1. FeNi2Al4 [I4/mmm, No. 139]: r2SCAN transverse speed of sound in a polycrystal 4.149 km/s, elastic Debye temperature 579.5 K
2. AuGa2Sb3As6 [P3m1, No. 156]: r²SCAN+D3(BJ) density of states within about 0.4 eV of the Fermi level 0.324 states/eV per atom
3. LaVNO [P4/mmm, No. 123]: PBEsol+DMFT largest lasting moment of a d shell in the paramagnet 2.885 μB, largest instantaneous moment of a d shell 2.970 μB
4. Mg3Cd2BeSe6 [P3m1]: PET-OMat-S (machine-learned potential) lowest optical phonon at the zone centre (negative if imaginary) 25.75 cm⁻¹
5. Mn2PtIn [F-43m, No. 216]: PBEsol density 11.38 g/cm³, mean distance to the nearest neighbour 2.710 Å, lattice constant a 6.258 Å, mean distance from the Pt site to its 8 nearest neighbours 2.710 Å
6. TaAu2 [Immm, No. 71]: EAM (force field) (remark: doubtful: it relaxed to a cell whose proportions differ from the given one's by over 8%; without LO-TO splitting) top optical phonon 101 cm⁻¹
7. Zr4VC4 [I4/m, No. 87]: PBEsol transverse speed of sound in a polycrystal 4.564 km/s, elastic Debye temperature 635.6 K
8. ZnSnP14 [Pnma], +3% uniaxial strain along [010]: optB88-vdW theoretical band gap 1.12 eV [measured: unstrained ZnSnP14 (Pnma): band gap = 1.6 eV]
9. Ba2SH2 [I4/mmm, No. 139]: PBEsol volume 21.8 Å³ per atom
10. PS3F [Pc, No. 7], under biaxial strain of +2.4% in the (100) plane: r²SCAN+D3(BJ) hole mass (harmonic mean over directions) 1.240 m_e, energy relative to the unstrained cell 1.427 meV/atom, mean in-plane stress, positive in tension 0.551 GPa
11. CsBrF6 [R-3m, No. 166], -3% uniaxial deformation along [0001]: HSE06 mean electron mass 1.89 electron masses
12. SnGeSeTe [Pm, No. 6], under biaxial strain of +1.5% in the (001) plane: HSE06 theoretical smallest direct gap 1.121 eV
13. ordered Mg0.5Cd0.5Te [Cm, No. 8], ordered, space group Cm, 54% unlike pairs: r2SCAN energy relative to the Pmc21 order -0.073 meV/atom
14. HfTa2SiC3 [R3m]: SevenNet-l3i5 (machine-learned potential) (remark: without LO-TO splitting) top optical phonon 703 cm⁻¹
15. C16H4Cl4N4 [P-1, No. 2], under biaxial strain of +1% in the (010) plane: r²SCAN+D3(BJ) volume 12.6 Å³ per atom [measured: unstrained C16H4Cl4N4 (P-1): volume = 12.89 Å³/atom (296 K, diffraction)]
16. Ti2PSb [P63/mmc]: r2SCAN reflectance at 589 nm 42.97 %, refractive index at 589 nm 3.179, extinction coefficient at 589 nm 2.199, refractive index at 193 nm 1.804, extinction coefficient at 193 nm 2.312